As measured, unstrained HfO2 (monoclinic, P21/c) has a smallest direct gap of 5.61 eV (powder, 300 K, diffuse reflectance). According to PBE, baddeleyite-type hafnium oxide (+2% (001) biaxial strain) has a theoretical lowest direct bandgap of 4.090 eV. According to PBE, NbW2 (space group I4/mmm) (+1.6% biaxial strain in (001), no Poisson relaxation) (remark: without LO-TO splitting) has an ω_max(Γ) of 236 cm⁻¹. When Ta (P-421m) is measured, the volume is 18.41 Å³/atom (diffraction). At the ADP (force field) level, Ta (space group Fm-3m) shows a volume of 19.1 A^3/atom. At the LDA level, RbVMnO6 (space group Imma) (+1.5% (100) biaxial strain) shows a lattice parameter a of 6.665 angstrom, a lattice parameter b of 6.994 angstrom, a c-axis lattice parameter of 9.764 angstrom, a D_calc of 4.193 g/cm³, a nearest-neighbor distance averaged over all atoms of 1.934 angstrom and a shortest center-to-vertex distance in the Mn coordination polyhedron of 1.756 angstrom.